First-principles data

HSE06+D3 predicts that Au2 Se4 Sn1 Sr1 in I222, orthorhombic has a volume of 26.4 Å³/atom.

r²SCAN+rVV10 gives Bi8 Ga15 Mn1 P8 in C2, monoclinic a volume of 25.0 Å³/atom.

HSE gives Cs2 Sn1 Te4 Zn1 in I-42m, tetragonal a volume of 39.7 Å³/atom.

r²SCAN gives B33 ZrNi in Cmcm, orthorhombic a volume of 16.5 Å³/atom. When it is measured, the volume is 16.65 Å³/atom (diffraction).